{"formula": "intermetallic Rh3Cu2Pd", "sg": "P-62m", "xc": "DFT-LDA", "remark": "doubtful: it includes the strain energy of another functional's geometry", "E_mix (ref. RhCu and RhPd, both P-6m2) [meV/atom]": 0.778}
{"formula": "rock-salt NaF", "experiment": "band gap = 11.5 eV", "xc": "GGA-PBEsol", "calculated largest E_g near the Fermi energy [eV]": 6.117, "calculated energy of the lowest unoccupied state relative to the highest occupied state [eV]": 6.117}
{"formula": "intermetallic RhNiAl2", "sg": "P4/mmm", "case": "neutral antisite Ni on the Rh sublattice, relative to the pure elements, supercell of 32 atoms", "xc": "GGA-PBEsol", "energy of formation [eV]": 0.89}
{"formula": "GaAlTe2 (gallium aluminum telluride)", "sg": "P3m1", "xc": "DFT-LDA", "hole conductivity effective mass (directional harmonic mean) [m₀]": 0.223}
{"formula": "CsHF2", "case": "(100) film, about 9 Å thick (on the ordered crystal's own axes)", "xc": "revPBE", "ionization potential [eV]": 7.30}
{"formula": "CaIn2", "sg": "P63/mmc", "case": "(11-20) surface, 7.3 Å film", "xc": "GGA-PBEsol", "average nearest-neighbor distance [angstrom]": 3.081, "extent of the slab's atomic coordinates along the surface normal [angstrom]": 5.234, "separation of the closest pair of atoms [angstrom]": 2.942}
{"formula": "InGaSSe", "sg": "P3m1", "xc": "PBE+D3(BJ)", "unit-cell parameter a [angstrom]": 3.810, "lattice constant c [angstrom]": 16.14, "mass density [g/cm3]": 4.839, "average nearest-neighbor distance [angstrom]": 2.508, "average interlayer spacing [angstrom]": 8.068}
{"formula": "B2 PtAl", "sg": "Pm-3m", "case": "(110) surface, 17.3 Å film", "experiment": "bulk PtAl (cubic chiral B20 (FeSi type), P213): band gap = 0 eV (metallic, no gap)", "xc": "PW91+SOC", "calculated E_gap [eV]": 0.00}
{"formula": "Ca2CdC3N6", "sg": "C2/m", "xc": "GGA-PBEsol", "bulk modulus B [GPa]": 81}
{"formula": "3R-NbS2", "case": "two-dimensional (2D) nanosheet, 3-layer-thick film", "xc": "GGA-PBE", "work function [eV]": 6.07}
{"formula": "VNbO4", "sg": "Imm2", "xc": "LAK", "DOS within ~0.4 eV of E_F [states/eV per atom]": 0.067, "electron spin polarization in an energy window around E_F [%]": 89.20, "highest spin magnetic moment among all atomic sites [Bohr magnetons]": 1.693}
{"formula": "OsFeNi2B4", "sg": "Pm", "xc": "GGA-PBEsol", "calculated E_gap [eV]": 0.00}
{"formula": "(010) Nb2AsP surface", "sg": "Imm2", "case": "slab thickness = 5.1 Å", "xc": "GGA-PBE", "work function [eV]": 4.49}
{"formula": "(100) B27 TiSi surface", "case": "slab thickness = 12.9 Å", "xc": "PBE+D2", "work function [eV]": 2.93}
{"formula": "MgScGaO4 (magnesium scandium gallium oxide)", "sg": "Imma", "case": "neutral vacancy on the Ga sublattice, 28 atoms per supercell", "xc": "DFT-LDA", "calculated largest E_g near the Fermi energy [eV]": 2.908, "calculated energy of the lowest unoccupied state relative to the highest occupied state [eV]": 0.000}
{"formula": "CeRh2P2", "sg": "P4/nmm", "case": "(100) surface, 6.2 Å film", "xc": "WC", "remark": "doubtful: it includes the strain energy of another functional's geometry", "surface energy per unit area [J/m²]": 1.45}
{"formula": "TaNbC2 (tantalum niobium carbide)", "sg": "R-3m", "case": "(10-10) face, slab thickness = 5.4 Å", "xc": "GGA-PBE", "work function [eV]": 3.81}
{"formula": "(0001) A-La2O3 surface", "case": "slab thickness = 18.1 Å", "experiment": "bulk La2O3 (P-3m1): band gap = 6.0 eV", "xc": "GGA-PBEsol", "calculated E_gap [eV]": 3.90}
{"formula": "Ba2SnTiO6 (barium tin titanium oxide)", "sg": "Fm-3m", "case": "Ti-site Fe, 1-in-4 replacement", "xc": "GGA-PBEsol", "substitution energy [eV]": 6.94}
{"formula": "HfFeSi (hafnium iron silicide)", "sg": "Pnma", "case": "(010) face, slab thickness = 5.9 Å", "xc": "GGA-PBE", "remark": "doubtful: it includes the strain energy of another functional's geometry", "surface energy per unit area [J/m²]": 2.71}
{"formula": "(110) intermetallic PdNi3 surface", "sg": "Pmmm", "case": "slab thickness = 6.2 Å", "xc": "GGA-PBEsol", "magnetic moment [μ_B/atom]": 0.64}
{"formula": "(001) ST12 Ge surface", "case": "3.6 Å film with H-terminated surfaces", "xc": "HSE06 hybrid DFT", "remark": "doubtful: the cells may differ in a second way, such as a distortion that only some of them made, so their differences needn't come from the stated change", "electron affinity χ [eV]": 2.67}
{"formula": "HfZr2N3", "sg": "P-3m1", "case": "neutral N vacancy (next to 6 Zr), 24-atom cell", "xc": "AM05", "remark": "doubtful", "DOS within ~0.4 eV of E_F [states/eV per atom]": 0.325}
{"formula": "VSe", "sg": "P63/mmc", "case": "(11-20) surface, 3.6 Å film", "xc": "GGA-PBEsol", "remark": "not the ground state", "DOS within ~0.4 eV of E_F [states/eV per atom]": 1.067, "electron spin polarization in an energy window around E_F [%]": 41.11, "highest spin magnetic moment among all atomic sites [Bohr magnetons]": 1.835}